Simulation summary

HSE06+D3(BJ) predicts that Mo2PtWS8 in P-6m2 has an average volume per atom of 17.0 Å^3/atom. r2SCANh gives Cu2CdGeSe3Te in Cm (-0.5% uniaxial strain along [010]) a calculated band gap E_g of 0.68 eV. DFT-PBEsol predicts that ordered Sc0.625Al0.375N in R-3m has a zero-frequency electronic refractive index (directional average) of 3.011. vdW-DF-C09 predicts that IrTl4O4 in C2/m has a DOS within ~0.2 eV of E_F of 0.464 states/eV per atom, a near-E_F spin polarization of -29.21 % and a largest single-site spin moment (m_max) of 1.305 μB. r2SCAN+D4 predicts that Ba2CN2Br2 in C2/m (-1.5% biaxial strain in the (001) plane) has a calculated band gap E_g of 4.40 eV. DFT-HSE06 gives Pb3C2Ge in Cm a calculated band gap E_g of 0.00 eV. DFT-r2SCAN predicts that GaO in Imm2 (-0.5% uniaxial strain along [010]) has an average volume per atom of 15.2 Å^3/atom. SOGGA gives Al2Ga4N4SbP in Cm an average volume per atom of 14.3 Å^3/atom. DFT-PBEsol predicts that Ga2CuLaIn in I-4m2 (remark: without LO-TO splitting) has a highest Γ-point phonon frequency of 240 cm^-1. PBEsol+DMFT predicts that RhPt2Sn in P4/mmm (-1.2% uniaxial strain along [110]) has a largest paramagnetic-state d-shell local moment at long times of 0.122 μB, a max. d-shell μ_inst of 1.202 μB and a quasiparticle mass enhancement 1/Z of 1.107. r2SCAN+D3(BJ) predicts that BiAuCs2 in Cmcm has a calculated band gap E_g of 1.21 eV. PET-OMAD-S (machine-learned potential) gives MoZrSi in Pnma (remark: without LO-TO splitting) a highest Γ-point phonon frequency of 394 cm^-1. r2SCAN+D3(BJ) gives cubic antiperovskite Sr3GeO in Pm-3m an average volume per atom of 25.4 Å^3/atom. Experiment gives Sr3GeO (Pnma) a volume of 25.73 Å³/atom (diffraction). DFT-PBEsol predicts that TaW5Mo2 in I4/mmm has a bulk modulus of 301 GPa. PET-OMAD-S+D3(BJ) (machine-learned potential) gives cubic perovskite MgRbCl3 (-1% biaxial strain in the (110) plane) (remark: without LO-TO splitting) a highest Γ-point phonon frequency of 333 cm^-1. DFT (LDA) gives CsKPdCl4 in Pmmm (remark: doubtful) a hole effective mass (harmonic mean over directions) of 2.840 m₀.